Simulation summary

Calculations on a (11-20)-oriented surface of Sc₂AuGa₃ in No. 156 (thickness t = 10.8 Å) with r2SCAN yield a density of electronic states g(E) within roughly 0.2 eV on either side of the Fermi level of 0.514 states/eV per atom.

Calculations on Nb₂WSe₂Te₄ in No. 156 with HSE06 yield a density of electronic states g(E) within roughly 0.4 eV on either side of the Fermi level of 0.480 states/eV per atom.

Calculations on Si substituting for Al in HfNb2Al2 in P4/mbm (1 in 12) with PBEsol yield a ΔE_sub of -1.54 eV.

With HISS, we obtain for RbKSc₂S₄ in No. 187 a computed widest gap in the density of states around EF of 3.341 eV and a computed energy gap between occupied and unoccupied states of 3.341 eV.

With M05, we obtain for copper replacing zinc (Cu_Zn) in cubic ZnO₂ (site fraction 1/16) a total spin magnetic moment of the cell of 1 μB and a maximum atom-resolved spin moment of 0.742 μB.

With BEEF-vdW, we obtain for the (010) surface of Y2Al in Pnma (10.1 Å film) a work function φ of 3.69 eV.

Calculations on MnI₂O₆ in No. 4 with LDA (remark: not the ground state) yield a maximum atom-resolved spin moment of 4.377 μB. Experiment gives it an ordered moment of 4.26 μB (for Mn, 1.6 K, neutron powder diffraction).

Calculations on Gd substituting for In in delafossite CuInO2 in R-3m (1 in 7) with HSE06 (remark: doubtful: it includes the strain energy of another functional's geometry) yield a ΔE_sub of -4.44 eV.

With rev-vdW-DF2, we obtain for the (100) surface of Pd4AuSn in C2/m (8.4 Å film) a work function φ of 4.81 eV.

Calculations on a film, in (11-20) orientation, of LaIrAs₂ (approximately 10 Å thick, indexed in the unit cell of the ordered structure) with HSE06 yield a density of electronic states g(E) within roughly 0.2 eV on either side of the Fermi level of 0.303 states/eV per atom.

With MACE-MPA-0 (machine-learned potential), we obtain for a neutral W vacancy in HfWSi in Pnma (24-atom cell, from the pure elements) a ΔEf of 2.20 eV.

Calculations on a sheet of HfZr2S3Se3 in R3 (3 layers) with HISS+SOC yield a computed lowest direct band-gap energy E_dir of 2.338 eV.